Ba2LaO6Ru (R-3), -1% [0001] uniaxial strain by LDA (remark: not the ground state) => largest spin moment on one atom 1.865 μB; vs experimental value: unstrained Ba2LaO6Ru (P-1): ordered moment 1.96 μB (powder, for Ru, neutron diffraction)
GeInN2Ta4 (P-6m2), same cell size and shape as V4InGeN2 by MS-B86bl => density of states within about 0.2 eV of the Fermi level 0.366 states/eV per atom
CaCu2Al (R-3m) by WC => density of states within about 0.2 eV of the Fermi level 0.431 states/eV per atom, mean Fermi velocity 7.431 10⁵ m/s
As3Cs4Mg2PZn2 (Fmm2) by PBEsol (remark: doubtful) => lattice constant c 17.35 Å
Sc3Pd2Zn3Si (P-62m) by PBEsol (remark: without LO-TO splitting) => highest zone-center phonon 304 cm⁻¹
GaPtV (P-62m) by r2SCAN => mean distance to the nearest neighbour 2.638 Å
Ta5V2 (R-3m) by r2SCAN => density of states within about 0.2 eV of the Fermi level 1.434 states/eV per atom
pyrite-type PtSb2 (Pa-3), biaxially strained by -2.25% in the (001) plane by SevenNet-0 (machine-learned potential) (remark: without LO-TO splitting) => highest zone-center phonon 162 cm⁻¹; vs experimental value: unstrained PtSb2 (Pa-3): highest zone-centre phonon 202 cm⁻¹ (single crystal, 295 K, far-infrared reflectivity)
Cu2MoTi3 (P-3m1) by SCAN+rVV10 (remark: doubtful: it includes the strain energy of another functional's geometry) => formation energy -0.15 eV per atom
P2SSe2 (C2/m) by rVV10 (remark: without LO-TO splitting) => highest zone-center phonon 437 cm⁻¹
Ca4O5Zn (I4), [001]–[110] shear strain: +5.4% by r²SCAN+rVV10 => calculated smallest direct gap 3.759 eV
AsGaIn5NP4 (R3) by r2SCAN => hole mass (harmonic mean over directions) 0.149 m_e, highest zone-centre vibration of the computed cell 479.6 cm⁻¹, energy of mixing from In6NP4As and Ga6NP4As in the R3 structure -16.93 meV/atom
KP2Ta (I-42d) by evGW0@r²SCAN => calculated smallest direct gap 1.621 eV
Li3AgBr3I (Cm) by PBEsol => static dielectric constant 5.3
La2NSc2Sn2 (I4/mmm) by MS-PBEl => volume 24.6 Å³ per atom
Mn2RuC6P6 (P-31m) by PBEsol (remark: not the ground state) => volume 18.5 Å³ per atom